SnCu2MgSe3Te (space group Cm, #8) by hybrid DFT (HSE06) -> calculated band gap 0.95 eV
BiSbSSe2 (space group P3m1, #156) by HSE06+D3(BJ) -> calculated band gap 0.44 eV
PbBiO2F (space group P21/m), -0.75% uniaxial strain along [001] by DFT (PBEsol) -> calculated band gap 2.15 eV
potassium mercury aluminum sulfide KHg2AlS4 (space group I222, #23), at 0.5 gigapascals by hybrid DFT (HSE06) -> calculated band gap 2.62 eV
Ga2Cs2As2O (space group C2/m, #12), under +4.5% shear between [100] and [010] by SCAN -> calculated band gap 1.16 eV
La-Zr-Zn compound LaZrZn6 (space group P-6m2, #187) by DFT (PBEsol) -> calculated band gap 0.00 eV
MoP (space group Fm-3m) by hybrid DFT (HSE06) -> calculated band gap 0.00 eV; vs experiment: MoP (P-6m2): band gap = 0 eV (a metal, no gap)
zinc magnesium sulfide ZnMgS2 (space group P4/mmm, #123) by hybrid DFT (HSE06) -> calculated band gap 0.80 eV
lead niobium oxide PbNb2O6 (space group C2/m, #12) by DD-PBE0+SOC -> calculated band gap 4.02 eV
Ga2Na2O2SSe (space group Pm, #6), ε_biax = +2% in the (001) plane by GW (G0W0@PBE) -> calculated band gap 3.97 eV
Ga2AlPO7 (space group Cm, #8) by DFT (PBEsol) -> calculated band gap 3.95 eV
RbMgAuSe2 (space group P2/c) by DD-RSH-CAM -> calculated band gap 3.85 eV
rubidium lithium cadmium oxide RbLiCd3O4 (space group Cm, #8), [010] axis strained uniaxially by +1% by hybrid DFT (HSE06) -> calculated band gap 2.08 eV
Zn4SeS2Te (space group Cm) by hybrid DFT (HSE06) -> calculated band gap 1.74 eV
indium aluminum antimonide InAl3Sb4 (space group I-42m, #121) by MVS -> calculated band gap 1.79 eV
barium gallium tantalum oxide Ba2GaTaO6 (space group Fm-3m, #225) by hybrid DFT (HSE06) -> calculated band gap 5.58 eV
chalcopyrite ZnGeP2, ε_biax = +1.2% in the (001) plane by hybrid DFT (HSE06) -> calculated band gap 1.88 eV; vs experiment: unstrained ZnGeP2 (chalcopyrite, I-42d): band gap = 2.2 eV (0 K, direct)
cesium aluminum selenide CsAlSe2 (space group Ama2, #40) by hybrid DFT (HSE06) -> calculated band gap 3.66 eV
Ti-Nb-Ni-Pd compound Ti6Nb3NiPd2 (space group Cmmm, #65), under +1.12% shear between [100] and [001] by r²SCAN+rVV10 -> calculated band gap 0.00 eV
Ni-Fe compound NiFe3 (space group Pmmm, #47) by DFT (PBEsol) (remark: doubtful) -> calculated band gap 0.00 eV
V-Pd compound V2Pd (space group P4/nmm, #129) by vdW-DF-cx -> calculated band gap 0.00 eV
gamma-TiAl (space group P4/mmm), -3% uniaxial strain along [001] by PBEsol+DMFT -> calculated band gap 0.00 eV; vs experiment: unstrained TiAl (phase not stated): band gap = 0 eV (metallic, no gap)
barium nickel oxide Ba3NiO4 (space group R-3c, #167), [11-20] axis strained uniaxially by +2.4% by HSEsol -> calculated band gap 3.36 eV
WO3 (space group Pbcn) by M08-SO -> calculated band gap 5.83 eV; vs experiment: WO3 (phase not stated): band gap = 2.7 eV (indirect, approximate)
RbKBr2F2 (space group I4mm, #107) by HSE12s -> calculated band gap 3.51 eV
Zn2Cd3STe4 (space group Cm, #8), ε_biax = -3.6% in the (010) plane by hybrid DFT (HSE06) -> calculated band gap 1.67 eV
ThLiNSe (space group R-3m, #166) by PBE0-1/3 -> calculated band gap 4.07 eV
calcium bismuth oxide CaBi2O6 (space group P-31m, #162), ε_biax = +1% in the (0001) plane by hybrid DFT (HSE06) -> calculated band gap 2.62 eV
indium aluminum nitride InAl2N3 (space group I-4m2, #119) by EV93 -> calculated band gap 1.98 eV
4H-Ge, -2.4% [11-20] uniaxial strain, lateral dimensions fixed by DFT (LDA) -> calculated band gap 0.00 eV
Rb2NaAsBr2Cl4 (space group I4/mmm) by DD-r²SCANH -> calculated band gap 4.84 eV
Au2KRbSeS (space group Amm2, #38), ε_biax = +0.5% in the (001) plane by DFT (PBEsol) -> calculated band gap 1.77 eV